First-principles data

CaPdPtGe2 (I-4m2), Co-on-Pd substitution, 1 in every 5 substituted | r²SCAN+rVV10 | density of states within about 0.4 eV of the Fermi level 0.469 states/eV per atom | spin polarisation near the Fermi level -0.05 % | net spin moment of the cell 1.551 μB | largest spin moment on one atom 1.446 μB
Y2HfPt3Si4 (P-4m2), neutral Hf interstitial, vs. pure elements, 30 atoms/cell | MACE-MPA-0 (machine-learned potential) | formation energy 2.9 eV
ordered Rb2Te0.5S0.5Se2 (Cm) | SG4 | bulk modulus 14 GPa
Sr2Zn4AlSn3 (C222), In-on-Zn substitution (site 2 of 3), 1 in every 12 substituted | r²SCAN | lattice constant a 6.409 Å | lattice constant b 6.445 Å | lattice constant c 11.45 Å | mean distance from the doped site to its 4 nearest neighbours 2.866 Å | change in volume per atom 2.059 %
Sc4BBi2(001) slab (I4/mmm), 7.5 Å slab | HSE | calculated band gap 0.0 eV
rock-salt sodium hydride | r²SCAN | volume 14 Å³ per atom; vs experiment: volume 14.53 Å³/atom (diffraction)
black phosphorus (P), substitutional Cl dopant, 1 in every 24 substituted | r²SCAN+D3(BJ) | lattice constant a 3.308 Å | lattice constant b 10.77 Å | lattice constant c 4.404 Å | mean distance from the doped site to its 3 nearest neighbours 2.619 Å | change in volume per atom 1.204 %
MgHf2Ni2 (P4/mbm), (100) surface, 14.4 Å film | r²SCAN | surface energy 2.1 J/m²
CrTeSe4 (P2/m) | PBEsol+DMFT | largest lasting moment of a d shell in the paramagnet 2.898 μB | largest instantaneous moment of a d shell 3.206 μB
WGe2 (tungsten digermanide) (I4/mmm), Zr-on-W substitution, 1 in every 9 substituted | r²SCAN | substitution energy -1.4 eV
Ta3W3B4 (C2), neutral B vacancy (site 3 of 3), 30-atom cell | r²SCAN | largest shift of a host atom 0.046 Å
V4Mo4Cr(110) slab (I4/mmm), 12.8 Å slab | MACE-MPA-0 (machine-learned potential) | surface energy 2.8 J/m²
InSbO3(11-20) slab (R3m), 8.9 Å slab | HSE | calculated smallest direct gap 4.328 eV
LaSnO(100) slab (P4/nmm), 6.1 Å slab | LDA | density of states within about 0.2 eV of the Fermi level 0.179 states/eV per atom
Al7As6Sb (R3m), neutral As vacancy (site 5 of 6), vs. pure elements, 42 atoms/cell | r²SCAN | formation energy 4.6 eV
Mg3Zr (P4/mmm), neutral Zr vacancy, zirconium-rich, 48 atoms/cell | SOGGA | formation energy 2.1 eV
RbCuF3 (rubidium copper trifluoride) (Cmmm), Sr-on-Rb substitution, 1 in every 6 substituted | HSE (remark: doubtful: it relaxed to a cell whose proportions differ from the given one's by over 8%) | density of states within about 0.4 eV of the Fermi level 0.190 states/eV per atom
ordered Mg0.4Cd0.6S0.4Te0.6 (I-4m2) | DD-r²SCANH | calculated band gap 2.4 eV
Nb2RuTe4(110) slab (C2/m), 10.6 Å slab | GAM | work function 4.5 eV
BaMgAsH(11-20) slab (P3m1), 4.5 Å slab | HSE | electron affinity 1.9 eV
Na2ZrCl6 (R-3), sheet, 2 layers | MS-PBEl | ionization energy 8.3 eV
ordered In0.6Al0.4Sb(11-20) slab (R3m), 9.0 Å slab | GGA-PBEsol | surface energy 0.5 J/m²
BiCo2F9 (P321), Cl-on-F substitution (next to 1 Co), 1 in every 27 substituted | r²SCAN (remark: not the ground state; doubtful: the cells may differ in a second way, such as a distortion that only some of them made, so their differences needn't come from the stated change) | substitution energy 1.1 eV
Sn5Ge3P8 (Cm) | PET-OMat-S (machine-learned potential) (remark: doubtful: it includes the strain energy of another functional's geometry) | formation energy 0.0 eV per atom